Computed values

DFT-r2SCAN gives Ti2IrAg intermetallic in P4/mmm an E_form of -0.38 eV per atom. rVV10 predicts that TiMnTe4 (titanium manganese telluride) in P-3m1 has a V/N of 27.3 Å³/atom. DFT-PBEsol gives Br2ClHRb4 in P2/m (uniaxial strain ∥ [001]: -1%) a lowest zone-center optical phonon frequency (negative if imaginary) of 34.74 cm^-1. DFT-PBEsol gives MoAu2Cu intermetallic in P4/mmm an E_form of 0.10 eV per atom. DFT-HSE06 gives ordered Ba0.5Sr0.5TaO3 in P4/mmm a V/N of 13.3 Å³/atom. DFT-r2SCAN gives calcium nitride hydride (Ca2NH) in P-3m1 an E_form of -0.87 eV per atom. BLYP predicts that BaN2Si in I-42d (under biaxial strain of +1.6% in the (110) plane) has a V/N of 15.7 Å³/atom. In the lab, unstrained BaN2Si (Cmce) shows a volume of 15.09 Å³/atom (150 K, diffraction). DFT-PBEsol predicts that Zr4N (zirconium nitride) in Pm-3m has a V/N of 18.3 Å³/atom. r²SCAN+D4 gives AlInMgS2Se2 in C2 an electron effective mass m* of 0.28 m0. PET-MAD-S 1.6 (machine-learned potential) gives Mg4LaY intermetallic in F-43m (remark: without LO-TO splitting) a highest-frequency Γ mode without LO–TO splitting of 315 cm^-1. LAK gives YRh2NiB (yttrium rhodium nickel boride) in P4/mmm a density of states within about 0.2 eV of the Fermi energy of 0.061 states/eV per atom. DFT-PBEsol predicts that CdAg6Al intermetallic in P-6m2 has an E_form of -0.07 eV per atom. rVV10 predicts that Pt3S6Te2Ti in P3m1 has a computed electronic band gap of 0.00 eV. DFT-PBEsol gives In6AlSb7 (indium aluminum antimonide) in I-4m2 (remark: without LO-TO splitting) a highest-frequency Γ mode without LO–TO splitting of 299 cm^-1. vdW-DF-cx predicts that fcc iridium in Fm-3m (uniaxial strain ∥ [110]: +0.8%) has a density of states within about 0.2 eV of the Fermi energy of 0.934 states/eV per atom, an average band velocity magnitude at E_F of 7.745 10⁵ m/s, a ħω_p (directional average) of 10.57 eV, an orientation-averaged ρλ product of 3.699 10⁻¹⁶ Ω m², a strain energy E_s of 1.636 meV atom⁻¹ and a longitudinal stress in uniaxial tension (+) or compression (−) of 4.707 GPa. As measured, Ir (Fm-3m) has a product of resistivity and mean free path of 3.8 10⁻¹⁶ Ω m² (film, 295 K, by Fuchs' model, Fuchs-Sondheimer fit of resistivity against thickness). DFT-PBEsol predicts that AsBi2H3Sr3Zn3 in R3 has an aggregate compressional wave velocity V_P of 3.729 km s⁻¹, an aggregate shear-wave velocity V_S of 2.233 km s⁻¹ and a θ_D^el of 269.1 K. PBEsol+DMFT predicts that VWCo2Sb2 (vanadium tungsten cobalt antimonide) in P-4m2 has a largest paramagnetic-state d-shell local moment at long times of 2.607 μ_B and a largest instantaneous d-shell magnetic moment of 2.981 μ_B. HISS predicts that Hf4CN3 in P-3m1 has a computed electronic band gap of 0.00 eV. GFN1-xTB (tight binding) gives ordered Ge0.1Sn0.9 in R3m (remark: without LO-TO splitting) a highest-frequency Γ mode without LO–TO splitting of 226 cm^-1. PET-MAD-S 1.6 (machine-learned potential) predicts that YAgSSe in R-3m has a V/N of 23.5 Å³/atom. DFT-r2SCAN predicts that LaScCu2 intermetallic in Fm-3m has a V/N of 20.8 Å³/atom. CHGNet 0.3.0 (machine-learned potential) gives K2BaW2O8 (potassium barium tungsten oxide) in R-3m a single-crystal elastic constant C44 of 0.92 GPa, a highest zone-center phonon frequency of the computed cell of 864.1 cm^-1, a Poisson's ratio (Voigt–Reuss–Hill average) of 0.415, an aggregate compressional wave velocity V_P of 2.342 km s⁻¹, an aggregate shear-wave velocity V_S of 0.890 km s⁻¹ and a θ_D^el of 113.1 K. DFT-r2SCAN gives alpha-GeTe in R3m (+2.25% shear strain between [0001] and [1-100]) (remark: without LO-TO splitting) a highest-frequency Γ mode without LO–TO splitting of 158 cm^-1. Measurements on unstrained GeTe (rhombohedral, R3m) find a highest zone-centre phonon of 140 cm⁻¹ (A1 mode, Raman). rigid-ion Morse (force field) predicts that CaSnO3 in R-3 (-3% uniaxial strain along [11-20], other dimensions held) (remark: without LO-TO splitting) has a highest-frequency Γ mode without LO–TO splitting of 761 cm^-1. DFT-r2SCAN predicts that Ir4In4AlB in C2/m has a density of states within about 0.4 eV of the Fermi energy of 0.326 states/eV per atom and a highest zone-center phonon frequency of the computed cell of 660.0 cm^-1. DD-RSH-CAM predicts that BCl in P4_2/nmc (external pressure of 1 GPa) has a computed E_g^dir of 5.915 eV. DFT-r2SCAN predicts that YAu intermetallic in P6_3/mmc has a lowest zone-center optical phonon frequency (negative if imaginary) of 71.49 cm^-1. PET-OMat-S (machine-learned potential) gives In4AlP4Bi in Imm2 a K_0 of 54 GPa. DFT-PBEsol predicts that Ga5Al2As4Sb3 in R3m (-0.5% biaxial strain in the (10-10) plane) has a strain energy E_s of 0.422 meV atom⁻¹ and an avg. in-plane stress (+ = tension) of -0.577 GPa. SevenNet-l3i5 (machine-learned potential) predicts that Ti2RhPtSi2 (titanium rhodium platinum silicide) in P-6m2 (remark: doubtful: it relaxed to a cell whose proportions differ from the given one's by over 8%) has a V/N of 14.7 Å³/atom. DFT-HSE06 gives PbCaF4 (lead calcium fluoride) in I4_1/amd a computed electronic band gap of 6.11 eV. GFN1-xTB (tight binding) predicts that Pd7Al intermetallic in Fm-3m has an aggregate compressional wave velocity V_P of 4.027 km s⁻¹, an aggregate shear-wave velocity V_S of 1.421 km s⁻¹ and a θ_D^el of 193.2 K.